Computed values

Crystal; Symmetry; System; Method; Result; experiment
hcp Y; P63/mmc; -; MACE-MPA-0 (machine-learned potential); mean atomic volume 32.4 A^3/atom; volume 33.01 Å³/atom (diffraction)
hcp Mg; P63/mmc; at 0.5 GPa; LAK; mean atomic volume 22.0 A^3/atom; Mg (P63/mmc) at ambient pressure: volume 23.24 Å³/atom (diffraction)
LiC; No. 71; at 4 GPa; r²SCAN; mean atomic volume 10.7 A^3/atom; LiC (Immm) at ambient pressure: volume 11.99 Å³/atom (diffraction)
lonsdaleite silicon; -; -; GGA-PBEsol; "lowest zone-center optical phonon frequency (negative if imaginary) 94.33 1/cm; mean phonon thermal conductivity κph at a temperature of 300 K 96.44 W/(m K); lattice thermal conductivity perpendicular to the c axis at 300 K 102.1 W/(m K); lattice thermal conductivity in the c direction at 300 K 85.15 W/(m K); average lattice thermal conductivity of the isotopically pure crystal at 300 K 101.0 W/(m K)"; "Si (Fd-3m): thermal conductivity 146 W/(m K) (295 K, time-domain thermoreflectance); Si (diamond cubic, Fd-3m): thermal conductivity 150 W/(m K) (300 K); Si (diamond, Fd-3m): thermal conductivity 145 W/(m K) (300 K)"
zinc-blende aluminum arsenide; No. 216; -; GGA-PBEsol; mean atomic volume 22.9 A^3/atom; volume 22.67 Å³/atom (diffraction)
rock-salt yttrium monosulfide; -; -; SCAN; calculated VBM–CBM gap 0.00 eV; band gap 0 eV (a metal, no gap)
CaNi2Si2; No. 139; -; GGA-PBEsol; "density of states within about 0.2 eV of the Fermi energy 0.578 states/eV per atom; Hill shear modulus 58.21 GPa; Young's modulus (Voigt–Reuss–Hill average) 149.4 GPa; second-order elastic constant C11 200.3 GPa; second-order elastic constant C12 52.24 GPa; second-order elastic constant C13 86.77 GPa"; -
LiZnP; F-43m; -; rSCAN; calculated VBM–CBM gap 1.58 eV; band gap 2.12 eV (95 K)
AgCuAl; F-43m; -; GGA-PBEsol; calculated VBM–CBM gap 0.00 eV; -
AlB2N2P; No. 119; -; GGA-PBEsol; formation energy per atom -0.68 eV atom⁻¹; -
ordered Hf0.5Zr0.5N; No. 187; -; r²SCAN; Debye temperature ΘD from the average sound velocity 567.2 K; -
fluorite-type PtIn2; -; -; GGA-PBEsol; "theoretical density 10.90 g/cc; mean nearest-neighbour distance 2.759 angstrom; unit cell dimension a 6.372 angstrom; ⟨dNN⟩ (In site, 4-fold coordination) 2.759 angstrom"; density 10.94 g/cm³ (damiaoite, given as specific gravity), a = 6.366 Å (cubic)